Simulation summary

| compound | space group | case | theory | remark | result | experimental value |
|---|---|---|---|---|---|---|
| Cs3PbF5 | No. 6 | - | r2SCAN | - | cell volume per atom 24.7 Å³/atom | - |
| ZrNb5Sn2 | No. 115 | - | PBE | - | cell volume per atom 19.4 Å³/atom | - |
| ThNBr | No. 129 | - | optB86b-vdW | - | formation energy -2.08 eV per atom | - |
| TmMn4Ge2 | No. 166 | - | r2SCAN | 4f moments left out | maximum magnetic moment on an individual atom 3.50 μB; saturation magnetization 0.00 T; magnitude of the spin polarisation P at the Fermi energy 0.0 % | - |
| CaAlSi | Pnma | - | r2SCAN | - | ρ 2.42 g/cm3; energy relative to competing phases 48 meV per atom; cohesive energy (E_coh) 3.84 eV per atom; DOS at the Fermi level 0.27 per eV per atom | - |
| NaCuPdBr6 | No. 146 | - | r2SCAN | - | magnetic moment per atom 0.00 μB per atom | - |
| Ca2BiF7 | Imm2 | - | HSE06 | - | formation energy -3.35 eV per atom | - |
| Ti2CuAl5 | No. 123 | - | r2SCAN | - | magnetic moment per atom 0.00 μB per atom | - |
| LiTlZn2S4 | I-4 | - | r²SCAN+rVV10 | - | ρ 4.62 g/cm3; energy relative to competing phases 2 meV per atom; cohesive energy (E_coh) 3.32 eV per atom | - |
| L12 Pd3Pb | - | - | r2SCAN | - | ρ 12.95 g/cm3; energy relative to competing phases -66 meV per atom; cohesive energy (E_coh) 4.10 eV per atom; DOS at the Fermi level 0.17 per eV per atom | density 13.32 g/cm³ (zvyagintsevite) |
| Si2O3(CO3) | No. 5 | - | r²SCAN0 | - | formation energy -2.43 eV per atom | - |
| LiGaS2 | P-4m2 | - | vdW-DF3-opt2 | - | ρ 2.97 g/cm3 | LiGaS2 (Pna21): density 2.94 g/cm³ (calculated X-ray density) |
| Au2InBSe4 | I222 | - | r²SCAN+rVV10 | - | cell volume per atom 23.1 Å³/atom | - |
| LiCuBr2 | No. 166 | - | HSE06+D3 | - | calculated E_g 4.11 eV | - |
| Co2IrPd2 | P-6m2 | - | r2SCAN | the magnetic order is undecided | magnetic moment per atom 1.08 μB per atom | - |
| SrTaO2N | No. 26 | - | the Bethe-Salpeter equation (on r²SCAN's bands) | - | BSE-calculated electron–hole binding energy of the lowest-lying spin-singlet exciton 0.207 eV; energy spacing from the lowest singlet exciton (S_1) to the first nondark one 183 meV | - |
| RbNbOCl4 | P4 | - | r2SCAN | - | magnetic moment per atom 0.00 μB per atom | - |
| Zr5Pt3Cu | No. 193 | - | r2SCAN | the magnetic order is undecided | magnetic moment per atom 0.00 μB per atom | - |
| orthorhombic FeS2 | - | - | PBE | - | formation energy -0.53 eV per atom | formation enthalpy -169.45 kJ/mol (marcasite, 298.15 K) |
| zircon-type ScVO4 | No. 141 | - | PBE | - | calculated E_g 2.58 eV | optical gap 3.49 eV (77 K, lowest band of the luminescence excitation spectrum) |
| MgNi2 | No. 194 | double counting: fixed, kelvin: 600 | PBEsol+DMFT at 600 K with a fixed double counting | - | proportion of states on the magnetic ions at the poorer edge of the DMFT band gap, defined as 0 if the gap is absent or set by a broad band 0.0 % | - |
| CaPd2H2 | No. 164 | - | r2SCAN | - | magnetic moment per atom 0.00 μB per atom | - |
| RbUO3 | No. 221 | - | PBE | - | calculated lowest direct bandgap 0.72 eV | - |
| FrTlLu2Se4 | P-6m2 | - | HSEsol | - | magnetic moment per atom 0.00 μB per atom | - |
| vacancy-ordered double perovskite Cs2WBr6 | - | - | PBE | - | calculated E_g 0.00 eV | - |
| ScPt2 | No. 139 | - | r2SCAN | - | cell volume per atom 16.9 Å³/atom | - |
| SbSiTe3 | R-3 | - | vdW-DF3-opt2 | - | magnetic moment per atom 0.00 μB per atom | - |
| CaMnGe | No. 129 | transition: Néel | PBE linear response | - | θ_CW (linear response) -1730 K | - |
| La2SnTe3 | No. 137 | - | r²SCAN+rVV10 | - | cell volume per atom 31.6 Å³/atom | - |
| K2UTcO6 | No. 123 | - | r2SCAN | - | magnetic moment per atom 0.02 μB per atom | - |
| Cs3MnH5 | No. 140 | - | r2SCAN | - | maximum magnetic moment on an individual atom 3.44 μB; saturation magnetization 0.00 T; energy change from FM to the most stable non-FM ordering -7 meV per magnetic atom | - |
| chalcopyrite TlAgSe2 | I-42d | - | r2SCAN | - | cell volume per atom 29.3 Å³/atom | TlAgSe2 (P-31m): volume 28.01 Å³/atom (diffraction) |